Calculated properties

PET-OMat-S (machine-learned potential) gives HgPbS₂ (P3m1, No. 156) (remark: without LO-TO splitting) a top zone-centre optical mode of 242 cm^-1.

SCC-DFTB (tight binding) predicts that silicon-XII (+1% uniaxial strain along [0001], other dimensions held) (remark: without LO-TO splitting) has a top zone-centre optical mode of 481 cm^-1. Experimentally, unstrained Si (diamond cubic, Fd-3m) has a highest zone-centre phonon of 520 cm⁻¹ (single crystal, micro-Raman).

r2SCAN gives Th₂SbN₂ (I4/mmm, No. 139) (remark: without LO-TO splitting) a top zone-centre optical mode of 554 cm^-1.

MACE-MPA-0 (machine-learned potential) predicts that Zn₂AsBr (R3̄m, No. 166) (remark: without LO-TO splitting) has a top zone-centre optical mode of 152 cm^-1.

MACE-MPA-0 (machine-learned potential) gives BaCaZn2Ge2 (P-6m2) (remark: without LO-TO splitting) a top zone-centre optical mode of 184 cm^-1.

PBEsol predicts that WTi (Cmmm, No. 65) (+3.6% shear strain between [010] and [100]) (remark: without LO-TO splitting) has a top zone-centre optical mode of 240 cm^-1.

r2SCAN gives Ti₄CN₃ (Pm3̄m, No. 221) (remark: without LO-TO splitting) a top zone-centre optical mode of 618 cm^-1.

SevenNet-l3i5 (machine-learned potential) predicts that IrRuK₄O₆ (C2, No. 5) (remark: without LO-TO splitting) has a top zone-centre optical mode of 517 cm^-1.

PBE gives GaN (P63/mmc) (remark: without LO-TO splitting) a top zone-centre optical mode of 571 cm^-1. In experiments on GaN (F-43m), the highest zone-centre phonon is 552 cm⁻¹.

PBEsol gives Cs2NaAlCl6 (Fm-3m) (remark: without LO-TO splitting) a top zone-centre optical mode of 336 cm^-1.

PBEsol gives InAl₃P₄ (P4̄3m, No. 215) (remark: without LO-TO splitting) a top zone-centre optical mode of 424 cm^-1.

MACE-MPA-0+D3(BJ) (machine-learned potential) predicts that AlGaIn₂S₆ (Cm, No. 8) (remark: without LO-TO splitting) has a top zone-centre optical mode of 374 cm^-1.

r2SCAN gives Sr₆CN₂S (P4/mmm, No. 123) (remark: without LO-TO splitting) a top zone-centre optical mode of 476 cm^-1.

PET-MAD-S 1.6 (machine-learned potential) gives TaInK₄Cl₁₂ (R3̄m, No. 166) (remark: without LO-TO splitting) a top zone-centre optical mode of 373 cm^-1.

PET-MAD-S 1.6 (machine-learned potential) predicts that NbScCa₄Se₈ (C2/m, No. 12) (remark: without LO-TO splitting) has a top zone-centre optical mode of 306 cm^-1.

MACE-MPA-0 (machine-learned potential) gives ZnCu₃Mg₂ (R3̄m, No. 166) (remark: without LO-TO splitting) a top zone-centre optical mode of 279 cm^-1.

ADP (force field) gives hexagonal close-packed nickel (-2.4% biaxial strain in the (11-20) plane, other dimensions held) (remark: without LO-TO splitting) a top zone-centre optical mode of 348 cm^-1.

rev-vdW-DF2 gives lead sulfide (P6₃mc, No. 186) (remark: without LO-TO splitting) a top zone-centre optical mode of 238 cm^-1. Experiment gives PbS (Fm-3m) a highest zone-centre phonon of 65.04 cm⁻¹ (300 K, zone-centre TO phonon).

PET-OMAD-S (machine-learned potential) predicts that MoZrN₂ (P3m1, No. 156) (remark: without LO-TO splitting) has a top zone-centre optical mode of 733 cm^-1.

SevenNet-l3i5 (machine-learned potential) gives AlInO₃ (I4/mcm, No. 140) (remark: without LO-TO splitting) a top zone-centre optical mode of 852 cm^-1.

CHGNet 0.3.0 (machine-learned potential) predicts that tantalum dihydride (Fm3̄m, No. 225) (remark: without LO-TO splitting) has a top zone-centre optical mode of 999 cm^-1.

PBE gives willemite-II silicon nitride (I4̄3d, No. 220) (-1.5% biaxial strain in the (111) plane) (remark: without LO-TO splitting) a top zone-centre optical mode of 939 cm^-1. As measured, unstrained Si3N4 (beta, P63/m) has a highest zone-centre phonon of 1045 cm⁻¹ (ceramic, 300 K, micro-Raman).

MACE-MPA-0 (machine-learned potential) gives Mo₂W₃HfN₆ (P3̄m1, No. 164) (remark: without LO-TO splitting) a top zone-centre optical mode of 601 cm^-1.

SevenNet-0 (machine-learned potential) predicts that Sc₃Ge₂N₃O₄ (I4̄m2, No. 119) (remark: without LO-TO splitting) has a top zone-centre optical mode of 948 cm^-1.

GFN1-xTB (tight binding) gives SnSi4C5 (P3m1) (+1.5% biaxial strain in the (11-20) plane, other dimensions held) (remark: without LO-TO splitting) a top zone-centre optical mode of 823 cm^-1.

PET-OMat-S (machine-learned potential) gives Hg₂TeS (P4̄m2, No. 115) (remark: without LO-TO splitting) a top zone-centre optical mode of 194 cm^-1.

PET-MAD-S 1.6 (machine-learned potential) gives B2 RuTa (Pm-3m) (remark: without LO-TO splitting) a top zone-centre optical mode of 168 cm^-1.

PET-OMat-S (machine-learned potential) predicts that CoFe₇ (Pmmm, No. 47) (remark: without LO-TO splitting) has a top zone-centre optical mode of 256 cm^-1.

PBEsol predicts that 4H-silicon carbide (-2.4% uniaxial strain along [0001], other dimensions held) (remark: without LO-TO splitting) has a top zone-centre optical mode of 943 cm^-1. Experiment gives unstrained SiC (3-layer polytype, F-43m) a highest zone-centre phonon of 795 cm⁻¹ (Raman).

PET-MAD-S 1.6 (machine-learned potential) predicts that Au2SnSe3 (Imm2) (remark: without LO-TO splitting) has a top zone-centre optical mode of 229 cm^-1.

PET-OMAD-S (machine-learned potential) gives CuAuNb₂Sc₂ (Cm, No. 8) (remark: without LO-TO splitting) a top zone-centre optical mode of 254 cm^-1.

MACE-MPA-0 (machine-learned potential) predicts that Cu₂PbBaO₄ (Amm2, No. 38) (remark: without LO-TO splitting) has a top zone-centre optical mode of 547 cm^-1.